Computed values

When GaAlSb₂ in #10 is calculated with PET-OMat-S (machine-learned potential) (remark: without LO-TO splitting), the top zone-centre optical mode is 365 1/cm.
We ran DFT (PBE) on W₂MoSi₆ in #21 (ε_[100] = +1.6%, uniaxial) and found that its E_strained − E_unstrained is 3.810 meV/atom and its uniaxial stress (tension positive) is 5.584 GPa.
We ran DFT-LDA on Mg₆O₅S in #10 (remark: doubtful: it includes the strain energy of another functional's geometry) and found that its enthalpy of formation is -2.80 eV/atom.
When ZrNbP in Pnma (+1.2% biaxial strain in the (001) plane) is calculated with PET-MAD-S 1.6 (machine-learned potential), the atomic volume is 17.4 Å^3/atom. Measurements on unstrained ZrNbP (Pnma) find a volume of 17.08 Å³/atom (diffraction).
When CdHg₃S₃Te in #156 is calculated with DFT (PBEsol), the C44 is 11.18 GPa, the νH is 0.381, the polycrystalline P-wave velocity is 3.182 km s⁻¹, the aggregate shear-wave velocity VS is 1.397 km s⁻¹ and the elastic Debye temperature θD is 155.6 K.
We ran r2SCAN+SOC on InBN₂ in #160 and found that its atomic volume is 10.5 Å^3/atom.
We ran SevenNet-l3i5 (machine-learned potential) on WRuIr₂O₈ in #47 (remark: without LO-TO splitting) and found that its top zone-centre optical mode is 732 1/cm.
When Nb5N6 in P63/mcm (-1.6% biaxial strain in the (10-10) plane) is calculated with MACE-MPA-0 (machine-learned potential), the atomic volume is 11.1 Å^3/atom. In the lab, unstrained Nb5N6 (P63/mcm) shows a volume of 11.02 Å³/atom (diffraction).
When PF₄I in #129 is calculated with GLLB-SC, the calculated minimum direct band gap is 4.591 eV.
When NbMoS₃Se in #156 (P = 1.5 GPa) is calculated with r2SCAN+D3(BJ), the density of states within about 0.2 eV of the Fermi energy is 0.436 states/eV per atom.
We ran MACE-MPA-0 (machine-learned potential) on WReS3Se in P3m1 (remark: doubtful: it includes the strain energy of another functional's geometry) and found that its enthalpy of formation is -0.47 eV/atom.
We ran GFN1-xTB (tight binding) on AlB₃P₄ in #215 (uniaxially strained by +4.5% along [111], zero transverse strain) (remark: doubtful: the gap is so narrow that the bands may be inverted) and found that its electron band mass is 0.06 mₑ.
When RuCoSi₄ in #166 is calculated with DFT-LDA, the density of states within about 0.2 eV of the Fermi energy is 0.354 states/eV per atom.
When D03 Fe3Ga in Fm-3m (on the lattice of Fe3Si) is calculated with DFT (PBE), the density of states within about 0.2 eV of the Fermi energy is 0.789 states/eV per atom, the mean magnitude of the group velocity on the Fermi surface is 2.571 10⁵ m/s, the spin polarisation of the electronic states near the Fermi level is -30.79 % and the highest spin moment of any atom is 2.346 Bohr magnetons. In experiments on unstrained Fe3Ga (Fm-3m), the ordered moment is 1.5 μB (for Fe, 298 K, site A).
When Ni₇Ge₂Si₂ in #156 is calculated with DFT-LDA, the enthalpy of formation is -0.42 eV/atom.
When HfTi₃Si₄ in #6 is calculated with DFT (PBE), the atomic volume is 15.5 Å^3/atom.
When FeCoB in #57 (uniaxially strained by +1.5% along [001], zero transverse strain) is calculated with MACE-MPA-0 (machine-learned potential), the E_strained − E_unstrained is 2.288 meV/atom and the uniaxial stress (tension positive) is 5.531 GPa.
We ran PBE+D3(BJ) on Mg₃CdZn₂O₆ in #156 and found that its calculated minimum direct band gap is 1.584 eV.
When Sc5N3P2 in R-3m is calculated with LAK, the density of states within about 0.2 eV of the Fermi energy is 0.190 states/eV per atom.
We ran EAM (force field) on FePt₃Ni₂ in #10 ((001)-plane biaxial strain: +1.6%) and found that its E_strained − E_unstrained is 5.698 meV/atom and its average of the two in-plane principal stresses (tension taken as positive) is 4.450 GPa.
When SrCaTa₂O₆ in #121 (+3% biaxial strain in (110), no Poisson relaxation) is calculated with DFT-LDA, the density of states within about 0.2 eV of the Fermi energy is 0.262 states/eV per atom.
When Al2YScO6 in P3m1 is calculated with MACE-MPA-0 (machine-learned potential) (remark: without LO-TO splitting), the top zone-centre optical mode is 660 1/cm.
When AgZnSi in #187 is calculated with DFT (PBE), the atomic volume is 17.1 Å^3/atom.
We ran DFT (PBE) on LiY₄Cr₃Sn₄ in #186 and found that its highest spin moment of any atom is 3.610 Bohr magnetons.
We ran DFT (PBEsol) on InGaAlSb₃ in #1 (ordered, space group P1, 62% unlike pairs) and found that its atomic volume is 30.7 Å^3/atom.
We ran DFT (r2SCAN) on NaLaZr₂O₆ in #123 (P = 4 GPa) and found that its electron band mass is 0.62 mₑ.
We ran DFT (PBE) on CaCd₂As₂ in #164 (keeping the CaCd₂P₂ lattice) and found that its Hill-averaged shear modulus GH is 34.49 GPa, its polycrystalline Young's modulus (Hill) is 89.11 GPa, its C11 is 127.5 GPa, its C12 is 57.19 GPa and its C13 is 44.13 GPa.
When CrAlO₂Cl₂ in #25 (uniaxially strained by +3% along [010], zero transverse strain) is calculated with hybrid DFT (HSE06), the calculated band-gap energy is 3.70 eV.
When wurtzite AlN is calculated with PW91, the calculated band-gap energy is 4.37 eV. In the lab, it shows a band gap of 6.2 eV (2H, direct).
We ran DFT (PBE) on AlNbO₄ in #115 (remark: doubtful) and found that its electron band mass is 0.72 mₑ.
When SnGeO4 in P-421m is calculated with HSEsol, the calculated band-gap energy is 2.80 eV.
When wurtzite CdTe in #186 (-3% biaxial strain in (0001), no Poisson relaxation) is calculated with DFT-LDA, the directionally averaged hole effective mass (harmonic mean) is 0.179 mₑ, the E_strained − E_unstrained is 20.98 meV/atom and the average of the two in-plane principal stresses (tension taken as positive) is -3.587 GPa. In experiments on unstrained CdTe (F-43m), the hole mass is 0.72 mₑ (of the heavy hole).